Calculated properties

Calculations on the (110) surface plane of NaH₃ZnO₃ (space group P4₂bc, #106) (7.6 Å slab) with HSE06 yield a calculated electronic band gap of 4.9 eV.
Calculations on the Hg_Cu defect in Cs₄Cu₂SbBi (space group Amm2, #38) (site fraction 1/8) with PBEsol (remark: doubtful) yield a substitution energy of -0.2 eV.
With PBEsol, we obtain for the (100) surface of Zr2AlSi2 (space group Immm) (7.7 Å film) a workfunction of 4.2 eV.
With LDA, we obtain for the Ge_S defect in zinc-blende cadmium sulphide (site fraction 1/16) a total spin magnetic moment of the cell of 1.996 μB and a maximum atom-resolved spin moment of 0.436 μB.
With HSE06, we obtain for the neutral Vac_Cr defect (next to 8 Cr) in VCr₃ (space group P4/mmm, #123) (periodic cell with 32 atoms) a DOS within ~0.4 eV of EF of 0.525 states/eV per atom.
With SCAN+rVV10, we obtain for the Al_Mo defect (site 3 of 3) in a sheet of W₂Mo₃S₂Se₈ (site fraction 1/6) a valence band maximum below the vacuum level of 5.2 eV.
Experiment gives undoped Cu2GeS3 (Cc) a band gap of 1.65 eV (powder, 295 K, quantum-efficiency edge). Calculations on the In_Ge defect in Cu₂GeS₃ (copper germanium sulfide) (space group Cmc2₁, #36) (site fraction 1/6) with HSE06 yield a calculated widest band gap in the vicinity of the Fermi level of 1.297 eV and a calculated E_gap (HOMO-LUMO) of 0.000 eV.
Calculations on a (100) film of WCo3 (about 8 Å thick ({0001} on the underlying hexagonal axes), with Ir for the outermost Co) with LDA yield a DOS within ~0.2 eV of EF of 0.991 states/eV per atom, a spin polarization around the Fermi energy of -1.54 % and a maximum atom-resolved spin moment of 0.537 μB.
In the lab, CrFeCoGe (F-43m) shows a saturation moment per atom of 0.7625 μB (polycrystal, 1.8 K, VSM). With r2SCAN, we obtain for LiMgPdSn-type CrFeCoGe a net magnetic moment μ of 0.8 μB/atom.
With PBEsol, we obtain for CdZn₂O₃ (space group Cmc2₁, #36) an E_f of -1.3 eV/atom.
Calculations on a 2D slab of Sn₃TeSe₈ (space group R3̄m, #166) (number of layers: 1) with TM yield a valence band maximum below the vacuum level of 5.6 eV.
Calculations on the (311) surface of CaTl3 (space group Pm-3m) (7.2 Å film) with PBEsol yield a DOS within ~0.2 eV of EF of 0.648 states/eV per atom.